DFT results

Formula	Symmetry	System	Theory	Remark	Result	measured
tetragonal SnNiRhLaSb	P4/nmm	under biaxial strain of -2% in the (100) plane	BEEF-vdW	-	atomic volume 20.8 Å^3/atom	-
tetragonal BaSiN2	I-42d	-	HSE06	-	E_f -1.16 eV/atom	-
Cu2HgGeSe3Te	Cm	-	PET-MAD-S 1.6 (machine-learned potential)	without LO-TO splitting	highest phonon wavenumber at q = 0 (without LO–TO splitting) 241 cm⁻¹	-
orthorhombic carbon disulfide (CS2)	Cmce	under an applied pressure of 2 GPa	r²SCAN+D3(BJ)	without LO-TO splitting	highest phonon wavenumber at q = 0 (without LO–TO splitting) 1577 cm⁻¹	CS2 (Cmce) at ambient pressure: highest zone-centre phonon = 1530 cm⁻¹ (ATR infrared)
tetragonal CuCo2W	I4/mmm	-	HSE12s	-	average DOS within approximately ±0.2 eV of the Fermi level 0.401 states/eV per atom; Fermi-surface average of vF 5.425 10⁵ m/s	-
NiPd2Fe	P4/mmm	+2% biaxial strain in the (001) plane, other dimensions held	LDA	-	orbital part of the moment on the most strongly magnetic element 0.101 μB	-
monoclinic arsenic monoxide (AsO)	C2/c	under an applied pressure of 3 GPa	rMS-RPBEl	-	hole conductivity effective mass (directional harmonic mean) 0.697 m_0	-
monoclinic Ta2AlYO8	P2	-	r2SCAN	-	energy at which optical absorption first reaches 10 per micrometre 4.870 eV; reflectance at 589 nm 13.65 %; index of refraction at 589 nm 2.172; extinction coefficient κ (λ = 589 nm) 0.000; index of refraction at 193 nm 2.299; extinction coefficient κ (λ = 193 nm) 1.349	-